| Crystal | Symmetry | Case | Method | Remark | Result | experiment |
|---|---|---|---|---|---|---|
| ordered In₀.₂₅Ga₀.₇₅Se₀.₇₅S₀.₂₅ | P3m1 | external pressure of 1.5 GPa | rev-vdW-DF2 | - | electron band mass 0.09 m₀ | - |
| Al₅Cu₂NiCo₂ | P4mm | under biaxial strain of +1.5% in the (001) plane | SevenNet-l3i5 (machine-learned potential) | - | cell volume per atom 12.6 Å3/atom | - |
| Ge3Si3N8 | Pm | +2.25% biaxial strain in the (001) plane | revPBE | doubtful | hole effective mass m_h* harmonically averaged over directions 1.169 m₀ | - |
| BiAgZn₂O₄ | Pmc2₁ | under biaxial strain of +4.5% in the (001) plane | PBEsol | - | cell volume per atom 14.3 Å3/atom | - |
| t-tellurium | - | under biaxial strain of -0.5% in the (0001) plane | PBE | - | minimum optical phonon frequency ω_min at the Γ point (imaginary modes negative) 81.81 cm^-1 | - |
| PdFeB₂ | I-4m2 | - | MACE-MPA-0 (machine-learned potential) | - | G_H 66.61 GPa; Young's modulus (Voigt–Reuss–Hill average) 181.6 GPa; elastic stiffness coefficient c11 277.6 GPa; elastic stiffness coefficient c12 161.9 GPa; elastic stiffness coefficient c13 199.8 GPa; elastic stiffness coefficient c33 341.3 GPa | - |
| VMnAs | P4/nmm | +1.5% biaxial strain in the (100) plane | PBE | doubtful: the cells may differ in a second way, such as a distortion that only some of them made, so their differences needn't come from the stated change | density of electronic states g(E) within roughly 0.2 eV on either side of the Fermi level 1.071 states/eV per atom; spin polarization near E_F -1.52 %; largest local spin magnetic moment μ_spin 2.534 μ_B | - |
| PtLiF₆ | R-3 | under biaxial strain of +1.5% in the (0001) plane | rSCAN | - | density of electronic states g(E) within roughly 0.2 eV on either side of the Fermi level 0.941 states/eV per atom; E(ε) − E(0) -0.138 meV per atom; average in-plane stress (tensile positive) 0.612 GPa | - |
| α-cesium lead bromide | - | -1.2% [110] uniaxial strain | HSE06@PBE | - | computed energy band gap 2.34 eV | - |
| ordered Ge₀.₇₅Si₀.₂₅O₂ | C2/m | - | rev-vdW-DF2 | - | electron band mass 0.28 m₀ | - |
| ordered Ga₀.₂Al₀.₈P | Imm2 | external pressure of 0.5 GPa | PBE | - | computed min. direct gap 1.687 eV | - |
| Ba2YNbO6 | Fm-3m | - | GW (G0W0@PBE) | - | computed energy band gap 4.38 eV | band gap = 3.8 eV (powder, diffuse reflectance) |
| Ni₃Pd₂PtSi₃ | Amm2 | +2.25% shear deformation between [010] and [001] | RPBE | - | density of electronic states g(E) within roughly 0.2 eV on either side of the Fermi level 0.252 states/eV per atom | - |
| Fe2PtNi9 | P4/mmm | - | r2SCAN | - | density of electronic states g(E) within roughly 0.4 eV on either side of the Fermi level 0.864 states/eV per atom; spin polarization near E_F -60.42 %; largest local spin magnetic moment μ_spin 3.164 μ_B | - |
| ZrTiWSi6 | P2 | -0.75% biaxial strain in the (001) plane | PET-OMAD-S (machine-learned potential) | - | E(ε) − E(0) 1.929 meV per atom; average in-plane stress (tensile positive) -2.868 GPa | - |
| SnHfO4 | P-421m | +3% uniaxial strain along [110], other dimensions held | r2SCAN+rVV10 | - | computed min. direct gap 2.990 eV | - |
| Pt₂Si₃ | P6₃/mmc | biaxially strained by +2.4% in the (0001) plane, cell otherwise fixed | PBEsol | - | density of electronic states g(E) within roughly 0.2 eV on either side of the Fermi level 0.330 states/eV per atom | - |
| ordered Sc₀.₅In₀.₂₅Ga₀.₂₅N | C2 | - | PBE | - | E_form -0.81 eV per atom | - |
| TaVBa₄O₈ | C2/m | - | r2SCAN | - | largest local spin magnetic moment μ_spin 1.710 μ_B | - |
| HgPbSe₂ | P3m1 | - | HSE06@PBE | - | computed min. direct gap 1.368 eV | - |
| Ni5Ga3 | Cmmm | +1% uniaxial strain along [100] | WC | - | density of electronic states g(E) within roughly 0.2 eV on either side of the Fermi level 0.486 states/eV per atom; E(ε) − E(0) 0.122 meV per atom; applied uniaxial stress (σ > 0 for tension) 0.848 GPa | - |
| ordered CuIn₀.₅Al₀.₅O₂ | P-3m1 | - | PBEsol | - | elastic stiffness coefficient c33 451.1 GPa; elastic stiffness coefficient c44 24.46 GPa; ν_H 0.356; aggregate compressional wave velocity V_P 6.060 km s⁻¹; transverse acoustic velocity v_T in polycrystalline form 2.867 km s⁻¹; Θ_D (elastic) 422.3 K | - |
| TiSn₂S₆ | - | sheet | HSE06 | - | valence band maximum below the vacuum level 7.39 eV | - |
| LuCsS₂ | P6₃/mmc | under biaxial strain of +1.5% in the (0001) plane | PBEsol | - | out-of-plane strain ε_⊥ for the (0001) orientation -0.812 % | - |